Calculated properties

HgI2-type zinc chloride, freestanding sheet, 1 ML
functional: PBE+D3(BJ)
mean distance to the closest neighbouring atom: 2.290 Å
thickness excluding van der Waals radii: 2.787 Å
cell parameter a: 3.635 Å

cadmium oxide(001) surface [Fm3̄m, #225], film thickness 9.6 Å
functional: PBE
N(E) within ~0.2 eV of EF: 0.066 states/eV per atom

Cu₂NF [P4̄m2, #115], C dopant on a N site (CN), 12.5% C substitution
functional: PBE
N(E) within ~0.4 eV of EF: 0.358 states/eV per atom

germanium disulfide [Ibam, #72]
functional: PBE+D3(BJ)
heat of formation: -0.38 eV/atom
measured: GeS2 (phase not stated): formation enthalpy = -125.4 kJ/mol (298 K)

Mn₂IrPt [C2/m, #12]
functional: PET-OMat-S (machine-learned potential)
remark: not the ground state
heat of formation: -0.21 eV/atom

Y₂PdNiBi₂ [R3m, #160], Co dopant on a Ni site (CoNi), substitution level 1/4
functional: PBE
remark: doubtful: it includes the strain energy of another functional's geometry
ΔE_sub: 0.79 eV

chalcopyrite copper aluminum disulfide
functional: PBE
direction-averaged optical dielectric constant: 6.588
n∞ (orientational average): 2.567
measured: refractive index = 2.4 (chalcopyrite)

cadmium telluride(110) surface, film thickness 4.7 Å
functional: RPBE
CBM depth below vacuum: 3.32 eV
measured: CdTe (cubic, F-43m): electron affinity = 4.28 eV

ZrPI, neutral Zr-on-I antisite defect (ZrI) in a sheet, 36 atoms/cell
functional: PBEsol
total spin magnetic moment of the cell: 1 Bohr magnetons
maximum site-projected spin moment: 0.269 Bohr magnetons

BiSbSeTe₂ [P1̄, #2], neutral Sb vacancy (VSb), 30 atoms/cell
functional: rev-vdW-DF2
remark: doubtful
total spin magnetic moment of the cell: 0.146 Bohr magnetons
maximum site-projected spin moment: 0.042 Bohr magnetons

Na₂PtC₂ [P3̄m1, #164], neutral Na interstitial (Naᵢ), 30-atom cell, chemical potentials of the pure elements
functional: PBEsol
remark: doubtful: it includes the strain energy of another functional's geometry
ΔEf: -0.47 eV

cubic antiperovskite Ca₃GeO [Pm3̄m, #221]
functional: PBEsol
cell parameter a: 4.676 Å
volumetric mass density: 3.391 g/cm^3
mean distance to the closest neighbouring atom: 2.532 Å
avg. distance from Ge to its 12 NNs: 3.307 Å
measured: a = 4.728 Å (diffraction)

Y₂TaNbO₈ [C2, #5], P dopant on an O site (PO) (site 2 of 4), 12.5% P substitution
functional: PBEsol
calculated largest energy gap near the Fermi level: 0.687 eV
calculated HOMO-LUMO gap: 0.000 eV

ZnHfO₃(112̄0) surface [R3c, #161], film thickness 10.6 Å
functional: PBEsol
CBM depth below vacuum: 3.88 eV

Ge₄Si(100) surface [C2/m, #12], H-terminated 5.7 Å slab
functional: HSE06@PBE
calculated direct gap Eg,dir: 2.469 eV
measured: Si0.2Ge0.8 (hexagonal (lonsdaleite, 2H) random alloy, P63/mmc): band gap = 0.57 eV (nanostructure, 4 K, photoluminescence)

NbP [I41md], (110) surface, 5.9 Å film
functional: PBEsol
surface energy per unit area: 2.49 J m-2

MoReSn₂S₈ [P3m1, #156], neutral S vacancy (VS) (site 2 of 8), 36-atom cell, chemical potentials of the pure elements
functional: PBE+D3(BJ)
ΔEf: 1.19 eV

ytterbium telluride(001) surface [Fm3̄m, #225], film thickness 15.6 Å
functional: r2SCAN
mean distance to the closest neighbouring atom: 3.099 Å
slab thickness between the outermost nuclei: 12.77 Å
minimum interatomic distance: 3.043 Å

SnGeO₄(110) surface [I4₁md, #109], film thickness 7.0 Å
functional: MACE-MPA-0 (machine-learned potential)
surface energy per unit area: 0.90 J m-2

bismuth niobate [P2/c, #13], Mo dopant on a Nb site (MoNb), substitution level 1/4
functional: PBEsol
remark: doubtful: it includes the strain energy of another functional's geometry
ΔE_sub: 3.09 eV

cesium hexafluorozirconate(101̄0) surface [P3̄m1, #164], film thickness 21.4 Å
functional: HSE06@PBE
CBM depth below vacuum: 0.54 eV

alpha-GeSe [Pnma], sheet, 1 layer
functional: rev-vdW-DF2
remark: doubtful
cleavage energy: 0.46 J m-2

Cd₄TeSe₃ [P4̄3m, #215]
functional: PBE
volumetric mass density: 5.389 g/cm^3
mean distance to the closest neighbouring atom: 2.717 Å
cell parameter a: 6.307 Å
avg. distance from Te to its 4 NNs: 2.821 Å
avg. distance from Se to its 4 NNs: 2.702 Å

cadmium sulfide(112̄0) surface [P6₃/mmc, #194], film thickness 7.6 Å
functional: vdW-DF-cx
calculated bandgap: 1.47 eV
measured: bulk CdS (phase not stated): band gap = 2.42 eV (direct, bulk)